r²SCAN predicts that Zn_Ti (site 2 of 2) in titanium trialuminide (I4/mmm) (25% Zn substitution) has a cell parameter a of 3.908 Å, a unit cell dimension c of 32.62 Å, an average distance from the dopant site to its 12 nearest neighbors of 2.804 Å and a change in average atomic volume of -0.004 %.
r²SCAN gives Mn_Si (next to 3 Ge and 1 Sn) in Sn5Ge4Si3 (P3m1) (site fraction 1/9) a cell parameter a of 4.227 Å, a unit cell dimension c of 20.96 Å, an average distance from the dopant site to its 4 nearest neighbors of 2.617 Å and a change in average atomic volume of 0.148 %.
r²SCAN predicts that Sr2Ag3Zn4Sn (P-4m2) has a cell parameter a of 4.473 Å and a unit cell dimension c of 11.06 Å.
r²SCAN gives Si_Pd in L12 TiPd3 (site fraction 1/24) a cell parameter a of 3.892 Å, an average distance from the dopant site to its 12 nearest neighbors of 2.741 Å and a change in average atomic volume of -0.045 %.
r²SCAN gives RuPt2Al4 (R-3m) a cell parameter a of 4.213 Å, a unit cell dimension c of 20.60 Å, a D_calc of 9.426 g/cm3, a mean distance to the closest neighbouring atom of 2.541 Å and a min. internuclear distance of 2.517 Å.
r²SCAN gives Sb_Pb in PbTi3O7 (P21/m) (site fraction 1/4) a cell parameter a of 6.574 Å, a lattice parameter b of 3.801 Å, a unit cell dimension c of 10.73 Å, an average distance from the dopant site to its 5 nearest neighbors of 2.276 Å and a change in average atomic volume of -0.813 %.
r²SCAN predicts that Ga_Al (site 2 of 2) in Ag3CuAl2 (P3m1) (site fraction 1/8) has a cell parameter a of 2.864 Å, a unit cell dimension c of 13.46 Å, an average distance from the dopant site to its 12 nearest neighbors of 2.840 Å and a change in average atomic volume of 0.279 %.
r²SCAN gives Sc4Te4Se (P-1) a cell parameter a of 4.060 Å, a lattice parameter b of 7.085 Å, a unit cell dimension c of 9.086 Å, a D_calc of 5.340 g/cm3, a mean distance to the closest neighbouring atom of 2.831 Å and an average nearest-neighbor distance around Te (CN = 4) of 2.922 Å.
r²SCAN predicts that PbCdZn6Se8 (P-42m) has a cell parameter a of 5.872 Å and a unit cell dimension c of 11.75 Å.
r²SCAN gives Si3GeSn2 (P3m1) a cell parameter a of 4.104 Å and a unit cell dimension c of 20.62 Å.
r²SCAN predicts that Ta_Zr in SrZrGeO5 (C2/c) (site fraction 1/4) has a cell parameter a of 6.978 Å, a lattice parameter b of 9.369 Å, a unit cell dimension c of 7.520 Å, an average distance from the dopant site to its 6 nearest neighbors of 2.023 Å and a change in average atomic volume of -0.556 %.
r²SCAN predicts that Y2AgGe2 (P4/mbm) has a cell parameter a of 7.133 Å and a unit cell dimension c of 4.263 Å.
GGA-PBEsol predicts that K3LaF6 (C2/m) has a cell parameter a of 11.38 Å, a lattice parameter b of 6.654 Å and a unit cell dimension c of 6.516 Å.
r²SCAN predicts that Si_C in Ti4Sn2CP (P-3m1) (site fraction 1/4) has a cell parameter a of 3.346 Å, a unit cell dimension c of 13.99 Å, an average distance from the dopant site to its 6 nearest neighbors of 2.406 Å and a change in average atomic volume of 3.488 %.
r²SCAN predicts that ordered CaCuP0.5As0.5 (P-6m2) has a cell parameter a of 4.087 Å, a unit cell dimension c of 7.918 Å, a D_calc of 4.540 g/cm3, a mean distance to the closest neighbouring atom of 2.593 Å and a min. internuclear distance of 2.359 Å.
r²SCAN gives Re_Mn (next to 6 Al and 6 Mn) in rhombohedral Mn5Al8 (site fraction 1/10) a cell parameter a of 12.84 Å, a unit cell dimension c of 7.923 Å, an average distance from the dopant site to its 12 nearest neighbors of 2.721 Å and a change in average atomic volume of 1.149 %.
r²SCAN gives a vanadium-for-niobium substitution (next to 13 Nb and 1 Pd) in Nb2Pd (P4/nmm) (site fraction 1/16) a cell parameter a of 3.290 Å, a unit cell dimension c of 9.323 Å, an average distance from the dopant site to its 14 nearest neighbors of 2.997 Å and a change in average atomic volume of -1.075 %.
r²SCAN gives Ag4Al (I4/m) a cell parameter a of 6.412 Å, a unit cell dimension c of 4.084 Å, a D_calc of 9.067 g/cm3, a mean distance to the closest neighbouring atom of 2.833 Å and a min. internuclear distance of 2.830 Å.
r²SCAN predicts that Mg2FeCo3 (R-3m) has a cell parameter a of 4.863 Å and a unit cell dimension c of 11.92 Å.
r²SCAN+D3(BJ) gives Cl substituting for Te (site 3 of 4) in Mo3VS4Te4 (Pm) (1 in 8) a cell parameter a of 5.776 Å, a lattice parameter b of 3.326 Å, a unit cell dimension c of 13.00 Å, an average distance from the dopant site to its 3 nearest neighbors of 2.471 Å and a change in average atomic volume of -2.522 %.
r²SCAN predicts that Pb_Bi in Ba2SnBiO6 (Fm-3m) (site fraction 1/4) has a cell parameter a of 8.491 Å, an average distance from the dopant site to its 6 nearest neighbors of 2.174 Å and a change in average atomic volume of -0.780 %.
r²SCAN predicts that Cs2Cu2ZrTe4 (C222) has a cell parameter a of 6.291 Å, a lattice parameter b of 15.54 Å and a unit cell dimension c of 6.291 Å.
r²SCAN+D3(BJ) predicts that AgNCO (Cmcm) has a cell parameter a of 3.689 Å, a lattice parameter b of 10.93 Å and a unit cell dimension c of 5.826 Å. Measurements on AgNCO (Cmcm) find a = 3.88, b = 10.752, c = 5.804 Å (crystal structure redetermination, on the paper's own axes).
r²SCAN predicts that Ta substituting for V in CaV2O5 (Pmmn) (1 in 8) has a cell parameter a of 3.607 Å, a lattice parameter b of 11.40 Å, a unit cell dimension c of 4.922 Å, a ⟨dNN⟩ at the dopant site of 1.790 Å and a change in average atomic volume of 1.686 %.
r²SCAN gives Zn_Al in TiTaAl2 (P4/mmm) (site fraction 1/16) a cell parameter a of 3.974 Å, a unit cell dimension c of 4.092 Å, an average distance from the dopant site to its 12 nearest neighbors of 2.839 Å and a change in average atomic volume of -0.257 %.
GGA-PBEsol gives Cu substituting for Ni in Ni2InO4 (I41/amd) (1 in 8) (remark: doubtful) a cell parameter a of 5.987 Å, a unit cell dimension c of 8.470 Å, an average distance from the dopant site to its 6 nearest neighbors of 2.043 Å and a change in average atomic volume of 0.431 %.
r²SCAN predicts that Hf4ZrC4N (R3m) has a cell parameter a of 3.279 Å and a unit cell dimension c of 40.08 Å.
r²SCAN+D3(BJ) predicts that Sb3Te2S (P-3m1) has a cell parameter a of 4.176 Å and a unit cell dimension c of 23.87 Å.
GGA-PBEsol predicts that CdBiSb (P3m1) has a cell parameter a of 4.284 Å, a unit cell dimension c of 5.392 Å, a D_calc of 8.587 g/cm3, a mean distance to the closest neighbouring atom of 3.012 Å and a min. internuclear distance of 2.973 Å.
r²SCAN predicts that V3Pd5 (Cmmm) has a cell parameter a of 7.700 Å, a lattice parameter b of 7.814 Å and a unit cell dimension c of 3.757 Å.
r²SCAN predicts that C substituting for Ge in SnGeSi6 (Pmm2) (1 in 4) has a cell parameter a of 3.904 Å, a lattice parameter b of 3.910 Å, a unit cell dimension c of 11.09 Å, an average distance from the dopant site to its 4 nearest neighbors of 2.030 Å and a change in average atomic volume of -4.004 %.
r²SCAN predicts that Al substituting for In in La4RhIn (C2/c) (1 in 4) has a cell parameter a of 9.011 Å, a lattice parameter b of 14.55 Å, a unit cell dimension c of 6.251 Å, an average distance from the dopant site to its 10 nearest neighbors of 3.445 Å and a change in average atomic volume of -1.012 %.